Task: estimate the SevenNet-0 (machine-learned potential) result for indium nitride (space group F-43m).
Answer: volume 16.2 Å³ per atom
Experimentally, InN (P63mc) has a volume of 15.39 Å³/atom (diffraction).

Task: estimate the PBE result for NiIrGeSi (space group Pmn2_1).
Answer: volume 14.3 Å³ per atom

Q: What does PBE give for TiHfS4 (space group I4_1/amd)?
A: The volume is 22.3 Å³ per atom.

Q: What does PBE give for V2CaBaO6 (space group P-6m2)?
A: The volume is 13.1 Å³ per atom.

Task: estimate the PBEsol result for Al5PtNi (space group R3m).
Answer: volume 14.7 Å³ per atom

Q: What does SevenNet-0 (machine-learned potential) give for Al4Ni4CoMn (space group P4mm) (+1% (001) biaxial strain)?
A: The volume is 12.0 Å³ per atom.

Q: What does r²SCAN give for Sn2BiTaO6 (space group P4/mmm)?
A: The volume is 15.0 Å³ per atom.

Task: estimate the PBE result for RuCo2NiSi8 (space group C2/m).
Answer: volume 13.5 Å³ per atom

Task: estimate the r2SCAN+D3(BJ) result for monoclinic lithium sulfate (-0.75% [010] uniaxial strain).
Answer: volume 11.4 Å³ per atom
Experimentally, unstrained Li2SO4 (P21/c) has a volume of 11.70 Å³/atom (diffraction).

Task: estimate the PW91 result for Zn3MgO4 (space group Cm) (+2% [001] uniaxial strain).
Answer: volume 12.4 Å³ per atom

Task: estimate the PBE result for Pb2TiBeCd (space group P4/nmm).
Answer: volume 24.4 Å³ per atom

Q: What does PET-MAD-S 1.6 (machine-learned potential) give for chalcopyrite copper gallium sulfide (space group I-42d)?
A: The volume is 18.6 Å³ per atom.
Experimentally, it has a volume of 18.72 Å³/atom (diffraction).

Task: estimate the PBE result for ZrWN2 (space group R-3m).
Answer: volume 11.1 Å³ per atom

Q: What does RPBE give for ZrTiGe (space group Cmcm)?
A: The volume is 18.9 Å³ per atom.

Task: estimate the PBE result for HZO (space group Pban) (+1% (100) biaxial strain).
Answer: volume 11.6 Å³ per atom

Q: What does PBEsol give for Tl3AsS3 (space group R3m) (pressurized to 1.5 GPa)?
A: The volume is 24.4 Å³ per atom.
When Tl3AsS3 (R3m) at ambient pressure is measured, the volume is 26.41 Å³/atom (diffraction).